Simulation summary

CuAgBa2(010) (space group P21/m), thickness t = 6.9 Å; r2SCAN; mean distance to the nearest neighbour 2.990 Å; distance between the film's outermost nuclei 4.819 Å; shortest distance between two atoms 2.629 Å
PdRb2H4(100) (space group P42/mnm), thickness t = 8.7 Å; HSE06; distance between the film's outermost nuclei 7.804 Å; shortest distance between two atoms 1.634 Å
Sn2ZnLu, slab model of the (100) surface, ca. 8 Å thick, outermost lutetium exchanged for yttrium; LDA; density of states within about 0.2 eV of the Fermi level 0.612 states/eV per atom
cubic perovskite MnTlCl3 (space group Pm-3m), Mn-site Fe, 1/6 substitution; r2SCAN; lattice constant a 4.989 Å; mean distance from the doped site to its 6 nearest neighbours 2.463 Å; change in volume per atom -0.852 %
SnCdO2 (space group P1), neutral vacant O site (next to 3 Cd and 1 Sn), 24-atom supercell; DD-r2SCANH; calculated widest gap near the Fermi level 1.888 eV; calculated gap between filled and empty levels 1.888 eV
AuPt3(110) (space group Pmmm), thickness t = 11.4 Å; WC; calculated band gap 0.00 eV
HfLa2MgO6(11-20) (space group R-3), thickness t = 11.4 Å; MS2; ionization potential 5.89 eV
Ruddlesden-Popper TiSr2O4, Ti-site Pb, 1/5 substitution; HSE06; calculated widest gap near the Fermi level 4.046 eV; calculated gap between filled and empty levels 4.046 eV [experiment: undoped TiSr2O4 (Ruddlesden-Popper n=1 layered perovskite, tetragonal, I4/mmm): band gap = 3.33 eV (powder, UV-Vis diffuse reflectance)]
BaH4O2Br2 (space group C2/c), neutral vacant H site (site 1 of 2), 36-atom supercell; PBE0; calculated gap between filled and empty levels 3.244 eV; net spin moment of the cell 1 μB; largest spin moment on one atom 0.521 μB
AuCo8 (space group I4/mmm); HSE06; calculated band gap 0.00 eV
GeSb2SeTe3 (space group Pm), atomically thin sheet, 1L; HSE06@PBE (remark: doubtful); ionization potential 5.48 eV
PdIrTa10 (space group P-1); r2SCAN; bulk modulus 223 GPa
Sr5N2S2(010) (space group C2/m), thickness t = 7.3 Å; LDA; ionization potential 2.43 eV
Zr6GeSb2 (space group P-62m); PET-OMAD-S (machine-learned potential); volume 21.2 Å³/atom
BiSc6O12 (space group R-3); rMS-RPBEl; density of states within about 0.4 eV of the Fermi level 0.583 states/eV per atom
Co2NbMg (space group P4/mmm); PBEsol; magnetic moment 0.15 μB/atom